Calculations on Cu3AsSe2S2 (space group C2) with DFT (r2SCAN) yield a shear modulus of 30 GPa and a Young's modulus of 80 GPa.
Calculations on the (010) surface plane of Mn8FeNi9Al18 (space group C2/m) with DFT (r2SCAN) yield a work function of 4.61 eV.
With DFT (r2SCAN), we obtain for the (11-1) surface plane of ScZn11Al (space group C2/m) a surface energy of 0.98 J/m2.
With r²SCAN+rVV10, we obtain for Ag2BeGeS4 (space group I-4) a shear modulus of 20 GPa and a Young's modulus of 55 GPa.
In experiments on K (Im-3m), the volume is 75.62 Å³/atom (diffraction). Calculations on K (space group Im-3m) with DFT (r2SCAN) yield a volume of 76.5 Å³/atom.
Calculations on the (31-1) surface plane of Ca2Ge3O8 (space group C2/m) with HSE06, as a correction to r²SCAN yield an ionisation energy by HSE06 of 7.94 eV and an electron affinity by HSE06 of 2.88 eV.
Calculations on Zn on Al's site in GaAl7N8 (space group Cm) with the study of a defect (r²SCAN, against HSE06's band edges, with one trapped carrier's self-interaction removed) yield a defect's formation energy in mid-gap, under the growth that favours it of 1.22 eV.
Calculations on cubic Heusler Ni2MnGa with r²SCAN, from the Fermi surface yield a mean plasma frequency of 6.73 eV.
With DFT (r2SCAN), we obtain for Ag2HgGeSe4 (space group I-42m) a surface energy of the lowest termination of (001) of 0.215 J/m².
Calculations on CsZn4P3 (space group P4/mmm) with an optimally tuned hybrid with spin-orbit coupling yield a calculated band gap of 0.93 eV.
With hybrid DFT (HSE06), we obtain for Tl4Mo5O17 (space group P-1) a calculated band gap of 3.26 eV.
Calculations on U8Ge23 (space group P4/mmm) (non-spin-polarized) with DFT (r2SCAN) yield a formation energy of -0.24 eV/atom.
Experiment gives C (diamond, Fd-3m) a formation enthalpy of 1.9 kJ/mol (298 K, calorimetry). Calculations on C (space group Immm) with r²SCAN+rVV10 yield a formation energy of 0.43 eV/atom.
With HSEsol, we obtain for Cu12TaNb3Te16 (space group I-43m) a formation energy of -0.39 eV/atom.
Calculations on the (211) surface plane of TaS4 (space group P4/mcc) with DFT (r2SCAN) yield a surface energy of 0.16 J/m2.
Calculations on the (111) surface plane of Ag16Ge7O20(PO4) (space group P1) with DFT (r2SCAN) yield a surface energy of 0.67 J/m2.
With DD-RSH-CAM with spin-orbit coupling, we obtain for NaBiO2 (space group C2/c) a calculated excess of the least direct gap over the band gap by DD-RSH-CAM of 0.00 eV.
Calculations on HgCd2Se2S (space group Imm2) (gap: HSE06, wavelength: 589, thickness: 500) with an independent-particle absorption spectrum with spin-orbit coupling (r²SCAN, with HSE06's shift) yield a calculated height of the onset of absorption above the band gap with spin-orbit coupling of 0.11 eV, a refractive index at 589 nm with spin-orbit coupling of 2.75 and a birefringence at 589 nm with spin-orbit coupling of 0.017.
With the study of doping limits (r²SCAN, against HSE06's band edges), we obtain for cubic SnO2 (space group Pa-3) a n-type doping limit below the conduction-band bottom of -2.32 eV, a p-type doping limit above the valence-band top of 1.30 eV and a lower doping limit of -2.32 eV.
With r²SCAN+rVV10, we obtain for the (001) surface plane of In31WTe16S32 (space group Cm) a surface energy of 0.46 J/m2.
With hybrid DFT (HSE06), we obtain for orthorhombic perovskite ErAlO3 (remark: 4f levels left out) a calculated least direct gap of 7.83 eV.
With r²SCAN+rVV10, we obtain for Hf3ZrO (space group Cm) a density of 11.60 g/cm³, an energy above competing phases of 59 meV/atom, a cohesive energy of 6.95 eV/atom and a states at Fermi level of 0.53 per eV per atom.
Calculations on V3W3Si2 (space group R32) with DFT (r2SCAN) yield a volume of 13.7 Å³/atom.
Experimentally, ThGa2 (I41/amd) has a volume of 22.10 Å³/atom (diffraction). With DFT (r2SCAN), we obtain for ThGa2 (space group I41/amd) a volume of 22.2 Å³/atom.